Pb3Sn2SeTe4 (R-3m) by PBEsol0 → calculated band gap 1.00 eV
ScGaAlN3 (I4mm) by DFT-LDA → calculated band gap 0.71 eV
trigonal MoSrAsO$_{6}$ (P312) by MGGAC → calculated band gap 0.00 eV
tetragonal Mo$_{2}$CaO$_{4}$ (I4$_{1}$/amd) by GGA-PBEsol → calculated band gap 0.00 eV
rhombohedral TaLaCa$_{2}$O$_{6}$ (R-3), (0001)-plane biaxial strain: +1.6%, cell clamped out of plane by mTASK → calculated band gap 5.43 eV
monoclinic Nb$_{2}$Ba$_{2}$O$_{7}$ (C2/m) by evGW0@r2SCAN → calculated band gap 5.96 eV
cubic Fe$_{4}$TiTa (F-43m) by r²SCAN (remark: doubtful) → calculated band gap 0.00 eV
Sb2O2S (C2/c) by vdW-DF2 → calculated band gap 0.92 eV
wolframite InTaO4 (P2/c), +0.5% biaxial strain in the (001) plane by HSE12s → calculated band gap 5.70 eV
orthorhombic Ba$_{5}$Sb$_{4}$ (Cmce) by r²SCAN → calculated band gap 0.53 eV
rhombohedral Zr$_{3}$ON (R-3) by HISS → calculated band gap 0.00 eV
trigonal In$_{2}$ZnGeO$_{6}$ (P-3m1), lattice parameters set to ZnGa$_{2}$GeO$_{6}$ values by HSE06+D3(BJ) → calculated band gap 1.31 eV
orthorhombic diantimony pentaselenide (Fdd2) by r2SCAN0 → calculated band gap 2.67 eV
monoclinic ordered Sn$_{0.75}$Ge$_{0.25}$Se$_{2}$ (C2) by GGA-PBEsol → calculated band gap 1.11 eV
cubic InNiRhHg (F-43m) by WC → calculated band gap 0.00 eV
orthorhombic CuPtLa$_{2}$ (Amm2), under biaxial strain of -2.4% in the (100) plane by HSE → calculated band gap 0.00 eV
RbKS5 (Cm), at 4.5 GPa by r²SCAN → calculated band gap 1.44 eV
tetragonal GaCaSr$_{2}$N$_{3}$ (P4/mmm), [110]–[001] shear strain: +1.8% by r2SCAN0 → calculated band gap 1.22 eV
SnHfO3 (R3m) by rSCAN → calculated band gap 3.17 eV
orthorhombic ordered Cd$_{0.2}$Zn$_{0.8}$S$_{0.2}$Te$_{0.8}$ (Imm2) by GGA-PBEsol → calculated band gap 0.99 eV
trigonal Ga$_{2}$Au$_{2}$ScSr (P-3m1), lattice parameters set to SrYAu$_{2}$Ga$_{2}$ values by PBEsol+SOC → calculated band gap 0.00 eV
wurtzite zinc telluride by M08-SO → calculated band gap 3.71 eV; vs measured: ZnTe (P63mc): band gap = 2.3 eV (nanostructure, micro-photoluminescence of single nanowires at room temperature)
rhombohedral W$_{2}$Nb$_{5}$ (R-3m) by r²SCAN → calculated band gap 0.00 eV
tetragonal Zr$_{2}$TiMgC (P4/mmm), lattice parameters set to MgScZr$_{2}$C values by DFT-LDA → calculated band gap 0.00 eV